Computed values

Formula & Symmetry & measured & Theory & Result \\
\hline
SnI2 (stannous iodide) & C2/m & SnI2 (layered 2H-PbI2 type (1T) monolayer, P-3m1): band gap 2.94 eV (monolayer, film, scanning tunnelling spectroscopy) & HSE & calculated min. direct gap 2.08 eV \\
Ag1 Cu2 S4 Ta1 & P-42m & - & r²SCAN & magnetic moment per atom 0.00 μB per atom \\